Calculated properties

Task: estimate the DFT (PBEsol) result for tantalum(V) oxide (Pmmn, No. 59) (+1% isotropic strain within the (100) plane).
Answer: volume 14.0 Å³ per atom
In the lab, unstrained Ta2O5 (Pmmm) shows a volume of 12.73 Å³/atom (diffraction).

Q: What does DFT (r2SCAN) give for Heusler Ru2HfSn (Fm-3m)?
A: The volume is 16.4 Å³ per atom.

Task: estimate the PBE+D3(BJ) result for AlVAs2I2 (Cm, No. 8).
Answer: volume 26.0 Å³ per atom

Q: What does SevenNet-l3i5 (machine-learned potential) give for dhcp palladium?
A: The volume is 15.5 Å³ per atom.
In the lab, Pd (Fm-3m) shows a volume of 14.71 Å³/atom (diffraction).

Task: estimate the DFT (PBE) result for AgTe (F-43m, No. 216).
Answer: volume 31.7 Å³ per atom
In the lab, AgTe (Pnma) shows a volume of 25.74 Å³/atom (diffraction).

Q: What does DFT (LDA) give for B2 TiCo (Pm-3m, No. 221) (remark: doubtful)?
A: The volume is 12.2 Å³ per atom.

Q: What does PET-MAD-S 1.6 (machine-learned potential) give for TaMo6 (Fmmm, No. 69)?
A: The volume is 16.1 Å³ per atom.

Task: estimate the DFT (r2SCAN) result for Co2AgCu2 (R-3m) (+2.4% biaxial strain in the (0001) plane).
Answer: volume 12.9 Å³ per atom

Q: What does PET-OMAD-S (machine-learned potential) give for rubidium aluminate (Fd-3m, No. 227) (-0.8% isotropic strain within the (111) plane)?
A: The volume is 16.1 Å³ per atom.
In the lab, unstrained RbAlO2 (Fd-3m) shows a volume of 15.47 Å³/atom (diffraction).

Task: estimate the MEAM (force field) result for Fe3Co2 (Fmmm, No. 69) (+1% isotropic strain within the (100) plane).
Answer: volume 11.5 Å³ per atom

Q: What does PET-OMat-S (machine-learned potential) give for GeSi2O6 (C222, No. 21) (+1% isotropic strain within the (100) plane)?
A: The volume is 15.0 Å³ per atom.

Task: estimate the PET-OMat-S (machine-learned potential) result for ordered Sc0.5Ga0.5N (P4/mmm, No. 123).
Answer: volume 10.8 Å³ per atom